crystal & space group & system & experimental value & theory & remark & result \\
\hline
HfWN$_{2}$ & P$\bar{6}$m2 & (0001)-plane biaxial strain: +4.5%, cell clamped out of plane & - & DFT (r2SCAN) & - & avg. NN distance r$_{NN}$ 2.245 Å; shortest N–X distance (X in the first shell) 2.200 Å; maximum distance from N to its first-shell neighbors 2.597 Å \\
theta-aluminum(III) oxide & - & - & volume 9.37 Å³/atom (diffraction) & rigid-ion Morse (force field) & - & atomic volume 8.9 Å³ per atom \\
LaF$_{3}$ (lanthanum(III) fluoride) & Pnma & - & LaF3 (P-3c1): band gap 10.0 eV (approximate) & r2SCAN+D3(BJ) & - & calculated smallest direct gap 7.298 eV \\
Ta$_{2}$VNbO$_{10}$ & Amm2 & - & - & DFT-PBE & - & atomic volume 16.8 Å³ per atom \\
TaMoS$_{4}$ & P$\bar{6}$m2 & biaxially strained by -1.2% in the (0001) plane & - & PBE+D3(BJ) & - & a 3.188 Å; c lattice constant 12.04 Å; mass per unit volume 6.348 g/cm^3; avg. NN distance r$_{NN}$ 2.424 Å; shortest Mo–X distance (X in the first shell) 2.406 Å; maximum distance from Mo to its first-shell neighbors 2.406 Å \\
CuGaAsBr & I2$_{1}$2$_{1}$2$_{1}$ & - & - & DFT-PBE & - & atomic volume 24.6 Å³ per atom \\
K$_{2}$TaNbO$_{6}$ & P4/mmm & - & - & DFT-PBEsol & - & atomic volume 12.7 Å³ per atom \\
CdSnO$_{3}$ (cadmium metastannate) & R32 & biaxially strained by +1.5% in the (0001) plane & - & DFT-PBEsol & - & atomic volume 13.1 Å³ per atom \\
In4PAs3 & P-43m & +0.8% uniaxial strain along [111] & - & MS2 & - & atomic volume 27.8 Å³ per atom \\
paraelectric LiNbO3 & R-3c & - & LiNbO3 (R3c): formation enthalpy -1338 kJ/mol & DFT-PBEsol & doubtful: it includes the strain energy of another functional's geometry & formation enthalpy -2.61 eV per atom \\
Sn$_{2}$Te$_{3}$S & Cm & - & - & r2SCAN+D3(BJ) & - & formation enthalpy -0.21 eV per atom \\
Na3AlP2 & C2/c & -4.5% biaxial strain in the (001) plane & - & GLLB-SC & - & harmonic mean of the directional hole effective masses 1.542 m0 \\
SnSiO$_{4}$ & P2 & - & - & DFT (LDA) & doubtful & harmonic mean of the directional hole effective masses 4.981 m0 \\
L12 Pd3Pt & Pm-3m & - & - & EAM (force field) & - & v$_{L}$ (polycrystal) 4.684 km/s; aggregate shear-wave velocity V$_{S}$ 2.031 km/s; Θ$_{D}$ (elastic) 279.3 K \\
InGaAs$_{2}$ & P3m1 & - & - & PBEsol+SOC & - & formation enthalpy -0.22 eV per atom \\
β-cristobalite SiO2 & I-42d & - & SiO2 (P3221): volume 12.56 Å³/atom (diffraction) & DFT-PBE & - & atomic volume 15.6 Å³ per atom \\
W$_{3}$MoSe$_{8}$ & - & freestanding sheet, same cell size and shape as W$_{3}$MoS$_{8}$ & - & HSE06@PBE & - & calculated energy gap 1.88 eV \\
HfPtS4 & P2/m & +3% biaxial strain in the (100) plane & - & HSE06@PBE & - & calculated energy gap 1.25 eV \\
In$_{3}$GaP$_{4}$ & R3m & - & - & PET-OMAD-S (machine-learned potential) & - & formation enthalpy -0.23 eV per atom \\
Ag$_{6}$SnSb & Pmm2 & - & - & DFT-PBE & - & DOS within ~0.2 eV of E$_{F}$ 0.248 states/eV per atom \\
tetragonal BiOBr & P4/nmm & +2.4% biaxial strain in the (001) plane, other dimensions held & BiOBr (layered BiOBr, P4/nmm): refractive index 2.2 (nanostructure, at 1550 nm, in the basal plane, spectral ellipsometry) & PBE+D3(BJ) & - & lowest zone-center optical phonon frequency (negative if imaginary) 38.02 1/cm; orientationally averaged electronic relative permittivity ε$_{r}$,∞ 6.670; mean long-wavelength refractive index 2.583; signed birefringence (n$_{ε}$ − n$_{ω}$) -0.435 \\
WHfSi2O8 & Imm2 & - & - & SevenNet-0+D3(BJ) (machine-learned potential) & without LO-TO splitting & highest optical phonon frequency at Γ 863 1/cm \\
TiMoN$_{2}$ & P6$_{3}$/mmc & - & - & DFT (r2SCAN) & - & lowest zone-center optical phonon frequency (negative if imaginary) 128.8 1/cm \\
Ge3Si5 & Amm2 & -0.8% uniaxial strain along [010] & - & DFT (r2SCAN) & - & atomic volume 21.0 Å³ per atom \\